HSE06 hybrid DFT predicts that MgRb2Br4 in No. 139 has a calculated E_g^dir of 5.29 eV and a calculated band gap including spin-orbit coupling of 4.96 eV. HSE06 hybrid DFT predicts that Sr6PS4 in Cmcm has a calculated E_g^dir of 0.31 eV. r2SCAN+rVV10 gives Ba3P2Se8 in No. 164 a calculated E_g^dir of 0.95 eV. HSE06 hybrid DFT predicts that C12H13NO in No. 4 has a calculated E_g^dir of 2.77 eV and a calculated band gap including spin-orbit coupling of 2.77 eV. HSE06 hybrid DFT gives Sr2As6O11 in No. 1 a calculated E_g^dir of 4.53 eV and a calculated band gap including spin-orbit coupling of 4.26 eV. HSE06 hybrid DFT gives C32H26Mn2N4O10 in No. 2 a calculated E_g^dir of 2.64 eV. HSE06 hybrid DFT gives Fr2NbBr5Cl in I4mm a calculated E_g^dir of 1.51 eV. HSE06 hybrid DFT gives CaHf(BO3)2 in R-3 a calculated E_g^dir of 6.99 eV, a calculated band gap including spin-orbit coupling of 6.97 eV and a calculated spin-orbit-corrected direct band-gap energy of 6.97 eV. HSE06 hybrid DFT gives Tm10S19 in P42/n (remark: 4f levels left out) a calculated E_g^dir of 1.25 eV. HSE06 hybrid DFT predicts that barium triselenide in No. 7 has a calculated E_g^dir of 1.55 eV and a calculated band gap including spin-orbit coupling of 1.50 eV. Experimentally, BaSe3 (P-421m) has a smallest direct gap of 1.7 eV (powder, optical absorption edge) and a band gap of 1.6 eV (powder, optical absorption edge). HSE06 hybrid DFT predicts that MgCu2SiTeSe3 in No. 8 has a calculated E_g^dir of 1.78 eV, a calculated band gap including spin-orbit coupling of 1.70 eV and a calculated spin-orbit-corrected direct band-gap energy of 1.70 eV. HSE06 hybrid DFT gives C3H6BrLiN2 in No. 14 a calculated E_g^dir of 5.90 eV and a calculated band gap including spin-orbit coupling of 5.81 eV. HSE06 hybrid DFT predicts that C30H24Cl6N4O8Zn2 in P-1 has a calculated E_g^dir of 2.90 eV and a calculated band gap including spin-orbit coupling of 2.89 eV. GW (G0W0 from r2SCAN) gives CaBa2B6O12 in No. 148 a calculated E_g^dir of 8.50 eV, a quasiparticle weight at the valence band maximum of 0.80, a quasi-particle pole strength at the conduction band bottom of 0.87, a calculated band gap including spin-orbit coupling of 8.17 eV and a calculated spin-orbit-corrected direct band-gap energy of 8.50 eV. Experimentally, CaBa2B6O12 (R-3) has an optical gap of 6.97 eV (single crystal, UV transmission cutoff). HSE06 hybrid DFT gives Sc6NiBr10 in No. 2 a calculated E_g^dir of 1.22 eV and a calculated band gap including spin-orbit coupling of 1.12 eV. HSE06 hybrid DFT predicts that Tl4TiSe4 in P21/c has a calculated E_g^dir of 2.66 eV, a calculated band gap including spin-orbit coupling of 2.36 eV and a calculated spin-orbit-corrected direct band-gap energy of 2.46 eV.